First-principles data

## CoNiSi2 (Pmn21, No. 31)
DFT (PBE) results
formation energy: -0.5 eV/atom

## MoReS2Se2 (Cm, No. 8), +1.6% biaxial strain in the (100) plane, other dimensions held
LAK results
mean density of states in a window of roughly ±0.2 eV centred on EF: 0.436 states/eV per atom

## ordered Mg0.125Zn0.875O (Cm, No. 8), +1% uniaxial strain along [100]
DFT (PBEsol) results
volume per atom: 12 Å3/atom

## cubic PbTiO3 (Pm-3m), started as Pmmm
DFT (PBEsol) results
formation energy: -2.4 eV/atom
measured: PbTiO3 (P4mm): formation enthalpy = -1191 kJ/mol (single crystal, 298 K, Knudsen effusion mass spectrometry with DSC heat capacities)